Calculated properties

monoclinic SnSiO4 [P2, No. 3]
functional: HSE
calculated smallest direct gap: 3.998 eV

CsCl-type rubidium iodide [Pm-3m, No. 221], +1% biaxial strain in the (001) plane
functional: GGA-PBEsol
energy relative to the unstrained cell: 0.651 meV/atom
mean in-plane stress, positive in tension: 0.329 GPa

orthorhombic Ba2YInSe5 [Cmc21, No. 36]
functional: DFT-LDA
hole mass (harmonic mean over directions): 0.463 m_e

Mn6PtNi5 [P2/m]
functional: GGA-PBE
lattice constant a: 6.802 Å
lattice constant b: 2.898 Å
lattice constant c: 8.467 Å
density: 8.745 g/cm³
mean distance to the nearest neighbour: 2.530 Å
β of the conventional cell: 111.4 °

monoclinic AgAlAs2P2 [C2, No. 5], at 1.5 GPa
functional: GGA-PBEsol
lowest optical phonon at the zone centre (negative if imaginary): 41.13 cm⁻¹

orthorhombic Hf2CoRu3Si4 [C222, No. 21]
functional: GGA-PBEsol
formation energy: -0.74 eV/atom

hexagonal LaPt3B [P6/mmm, No. 191], +1.6% biaxial strain in the (0001) plane, other dimensions held
functional: r²SCAN
mean distance to the nearest neighbour: 2.436 Å
shortest distance from Pt to its first shell of neighbours: 2.231 Å
longest distance from Pt to its first shell of neighbours: 2.231 Å

cubic Pb (lead) [Fm-3m, No. 225]
functional: GGA-PBE
volume: 32.0 Å³/atom
expt.: volume 30.33 Å³/atom (diffraction)